Computed values

formula	space group	case	method	remark	result	measured
GaAlN<sub>2</sub>O<sub>8</sub>	C2, monoclinic	-1.6% biaxial strain in the (001) plane	DFT (PBE)	-	theoretical bandgap energy 4.2 eV	-
GeSi3	P3m1	-	r2SCAN meta-GGA	-	volume 21 Å³/atom	-
ordered In<sub>0.25</sub>Ga<sub>0.75</sub>Sb	P3m1, trigonal	-	DFT (PBE)	doubtful	isotropic shear modulus μ (Hill approximation) 22.84 GPa; modulus of elasticity (Hill average) 57.94 GPa; C11 72.07 GPa; C12 33.13 GPa; C13 17.44 GPa; C33 95.58 GPa	-
bismuth ruthenium iron oxide Bi<sub>2</sub>RuFeO<sub>6</sub>	R3, rhombohedral	+1% biaxial strain in the (0001) plane	r2SCAN meta-GGA	doubtful: the average over energy may be far from the value at the Fermi level itself, and can even change the other way	density of states within about 0.2 eV of the Fermi energy 0.594 states/eV per atom	-
ScVAs2	R-3m	-	DFT (PBE)	doubtful: it includes the strain energy of another functional's geometry	heat of formation -0.8 eV/atom	-
TiSnS2Se2	P3m1	-	HSE06 hybrid DFT	doubtful: the step to a band edge, which was taken from another method's bands, may not hold here	theoretical bandgap energy 0.7 eV	-
GeSi<sub>5</sub>C<sub>6</sub>	P3m1, trigonal	-	r2SCAN meta-GGA	-	heat of formation -0.2 eV/atom	-
ZnAl<sub>2</sub>SiO<sub>6</sub>	P-3m1, trigonal	-	PBE+D3(BJ)	-	average electron effective mass 0.43 m_e	-
NbSSe	-	sheet	DFT (PBEsol)	doubtful	workfunction 5.9 eV	-
GaAl2PAs2	P3m1	at 4.5 GPa	DFT (PBEsol)	-	volume 21 Å³/atom	-
baddeleyite-type titanium dioxide	-	at 7.5 GPa	DFT (PBEsol)	-	volume 9 Å³/atom	TiO2 (P21/c) at ambient pressure: volume 8.68 Å³/atom (diffraction)
MoAlB3	Cm	-	SevenNet-0 (machine-learned potential)	-	volume 10 Å³/atom	-
MnSiCO	Cm, monoclinic	-1.5% biaxial strain in the (001) plane	MACE-MPA-0 (machine-learned potential)	-	strain energy per atom 4.908 meV per atom; mean in-plane stress σ<sub>∥</sub> (positive = tensile) -4.537 GPa	-
Li<sub>2</sub>NbPO<sub>6</sub>	R3, rhombohedral	-	optB88-vdW	-	volume 10 Å³/atom	-
Mg2Cd2S3Se	Cmmm	-1% biaxial strain in the (010) plane	DFT (PBE)	without LO-TO splitting	top zone-centre optical mode 294 cm-1	-
Ge<sub>2</sub>ZrNbO<sub>6</sub>	Amm2, orthorhombic	-	DFT (PBE)	-	volume 14 Å³/atom	-
In2GaAlP4	P-4m2	+1% biaxial strain in the (001) plane, other dimensions held	r2SCAN meta-GGA	-	directional harmonic mean hole mass ⟨1/m<sub>h</sub>*⟩⁻¹ 0.237 m_e; strain energy per atom 2.339 meV per atom; mean in-plane stress σ<sub>∥</sub> (positive = tensile) 1.666 GPa	-
beta-MoSi2	P6222	+1.6% uniaxial strain along [1-100]	DFT (PBEsol)	-	volume 13 Å³/atom	unstrained MoSi2 (I4/mmm): volume 13.42 Å³/atom (diffraction)
ruthenium diselenide (RuSe<sub>2</sub>)	Pnnm, orthorhombic	-0.8% uniaxial strain along [010]	DFT (PBE)	-	theoretical lowest direct bandgap 1.166 eV	-
ordered Cd<sub>0.8</sub>Hg<sub>0.2</sub>S	I-4, tetragonal	-	DFT (PBEsol)	without LO-TO splitting	top zone-centre optical mode 289 cm-1	-
ordered MgS<sub>0.75</sub>Te<sub>0.25</sub>	P3m1, trigonal	-	MACE-MPA-0 (machine-learned potential)	without LO-TO splitting	top zone-centre optical mode 363 cm-1	-
Ca<sub>6</sub>O<sub>4</sub>SeS	P-3m1, trigonal	-	PBE+D3(BJ)	-	heat of formation -2.6 eV/atom	-
LiInSe2	I4/mcm	-	PW91	-	volume 25 Å³/atom	-
BTO (BaTiO<sub>3</sub>)	C222<sub>1</sub>, orthorhombic	+1.6% biaxial strain in the (001) plane	DFT (PBEsol)	-	average electron effective mass 0.74 m_e	unstrained BaTiO3 (phase not stated): electron mass 10 m_e (smallest effective mass, slightly oxygen-deficient)